Within HSE06, BaLaPd$_{2}$Sb$_{2}$ (P$\bar{3}$m1) (remark: without LO-TO splitting) is found to have a highest zone-center phonon frequency of 185 cm⁻¹.
Ru3Si2 (P-3m1) was studied in LDA, where its density of states within about 0.2 eV of the Fermi level equals 1.011 states/eV per atom.
Within SOGGA, ReAlSn (I4mm) is found to have a shear modulus (Hill average) of 130.4 GPa, a Young's modulus (Hill average) of 316.7 GPa, an elastic constant C11 of 315.6 GPa, an elastic constant C12 of 121.0 GPa and an elastic constant C13 of 117.4 GPa.
Within MACE-MPA-0 (machine-learned potential), InAl4P4As (R3m) is found to have a lowest optical phonon at the zone centre (negative if imaginary) of 51.06 cm⁻¹.
Within PET-OMat-S+D3(BJ) (machine-learned potential), Cd$_{3}$ZnTe$_{4}$ (Amm2) (-3% uniaxial strain along [100]) is found to have an energy relative to the unstrained cell of 3.686 meV/atom and a uniaxial stress, positive in tension of -1.240 GPa.
Within SevenNet-0 (machine-learned potential), Ag$_{4}$I$_{3}$Br (I$\bar{4}$2m) is found to have a shear modulus (Hill average) of 4.80 GPa, a Young's modulus (Hill average) of 13.47 GPa, an elastic constant C11 of 26.72 GPa, an elastic constant C12 of 21.53 GPa, an elastic constant C13 of 21.46 GPa and an elastic constant C33 of 26.80 GPa.
YNbGe (P4/nmm) was studied in rev-vdW-DF2, where its density of states within about 0.2 eV of the Fermi level equals 1.069 states/eV per atom.
gallium monoarsenide (P4$_{2}$/mnm) (+3.6% biaxial strain in the (001) plane, other dimensions held) was studied in SCAN+rVV10, where its energy relative to the unstrained cell equals 27.47 meV/atom and its mean in-plane stress, positive in tension equals 4.947 GPa.
InAl$_{4}$PSb$_{4}$ (I$\bar{4}$) was studied in r2SCAN, where its volume equals 28.3 Å³ per atom.
Within HISS, cubic zirconium(III) nitride (+2.25% shear strain between [001] and [110]) is found to have a computed band gap of 0.00 eV. Experimentally, unstrained ZrN (NaCl type, Fm-3m) has a band gap of 0 eV (a metal, no gap).
BiSbAlS$_{4}$Br (Cm) was studied in HSE06+D3(BJ), where its volume equals 22.0 Å³ per atom.
FeCo2Ga (Fm-3m) (+0.8% biaxial strain in the (001) plane) was studied in HSE06, where its lowest optical phonon at the zone centre (negative if imaginary) equals 186.0 cm⁻¹.
Within PBEsol, Zr$_{2}$NbTaN$_{4}$ (Pmm2) is found to have a formation energy of -1.55 eV per atom.
Within PBEsol, CaMgTl2BrCl5 (P1) (at 3 GPa) is found to have a longest distance from Ca to its first shell of neighbours of 2.796 Å and a change in volume of -7.468 %.
AuCu$_{3}$ (P6$_{3}$/mmc) was studied in PBEsol, where its resistivity at 300 K equals 3.6 μΩ cm. Experiment gives AuCu3 (Pm-3m) a resistivity of 2.9 μΩ cm (298 K, ordered, phonon part only).
Within PBEsol, Au$_{2}$AgZn (P4mm) is found to have a resistivity times mean free path, ρλ (along c) of 9.828 10⁻¹⁶ Ω m².
Within HSE06, TiMo3 (Fm-3m) (remark: doubtful: it includes the strain energy of another functional's geometry) is found to have a formation energy of -0.07 eV per atom.
NbV3Au2 (P-1) was studied in PBEsol (remark: doubtful: the cell and its end members may not have kept one structure), where its energy of mixing from V2Au and Nb2Au in the C2/m structure equals 16.85 meV/atom.
Cu2AlBS4 (I-4) (+1.6% biaxial strain in the (001) plane, other dimensions held) was studied in SevenNet-0 (machine-learned potential), where its energy relative to the unstrained cell equals 5.047 meV/atom and its mean in-plane stress, positive in tension equals 2.981 GPa.
CaAsPN$_{4}$ (Cc) was studied in PBEsol, where its lowest optical phonon at the zone centre (negative if imaginary) equals 107.1 cm⁻¹, its mean electronic relative permittivity equals 4.914 and its long-wavelength refractive index (mean over directions) equals 2.217.
Within HSE06, potassium dititanate (C2/m) is found to have a computed band gap of 5.05 eV.
Within HSE06, orthorhombic AgCNS (Pnnm) (-2% biaxial strain in the (001) plane) is found to have a computed band gap of 3.47 eV. In the lab, AgCNS (C2/c) shows a band gap of 3.4 eV (powder, nanostructure, diffuse reflectance).
Ga$_{2}$PN (P4/mmm) was studied in r2SCAN, where its density equals 5.747 g/cm³, its mean distance to the nearest neighbour equals 2.365 Å, its mean distance from N to its 6 nearest neighbours equals 2.371 Å and its mean distance from P to its 6 nearest neighbours equals 2.371 Å.
Mg$_{2}$CdHgS$_{2}$Se$_{2}$ (Pmm2) was studied in r2SCAN, where its computed band gap equals 1.55 eV.